TaVTi4Ga2 (space group #139); PBEsol+DMFT; largest local d moment surviving at long times in the paramagnet: 1.302 Bohr magnetons; maximum instantaneous local moment of a d shell: 2.215 Bohr magnetons; quasiparticle mass enhancement: 1.673
ZrTi2W (space group #123); vdW-DF-cx; electronic DOS in a window of about ±0.2 eV centered on the Fermi energy: 1.554 states/eV per atom; Fermi velocity averaged over the Fermi surface: 3.102 10⁵ m/s
Sc3ZnS (space group #221); HSE06 hybrid DFT; minimum optical phonon frequency ω_min at the Γ point (imaginary modes negative): 60.88 1/cm
RbCdClBr2 (space group #11); r2SCAN+D3(BJ)-ATM; static dielectric constant ε0: 7.6
PbCd2Te3 (space group #44); r2SCAN meta-GGA; mean atomic volume: 39.2 A^3/atom
Mg3ZnSe2Te2 (space group Amm2); PET-OMAD-S (machine-learned potential) (remark: without LO-TO splitting); maximum zone-center phonon frequency (no LO-TO splitting): 292 1/cm
In2AlGaP3As (space group #8), biaxially strained by +1% in the (010) plane; DD-r2SCANH; theoretical smallest direct gap: 1.772 eV
zinc aluminate spinel; optB86b-vdW; mean atomic volume: 9.6 A^3/atom; vs experiment: volume 9.46 Å³/atom (diffraction)
KAgO2 (space group #12); MS-PBEl; electron band mass: 0.92 mₑ
PbZnSe2 (space group #186); DFT (PBEsol); theoretical bandgap energy: 0.79 eV
LaHCl2 (space group #160); M08-SO; theoretical smallest direct gap: 8.028 eV
Rb2OsO2F4 (space group #12); r2SCAN+D3(BJ)-ATM; static dielectric constant ε0: 7.0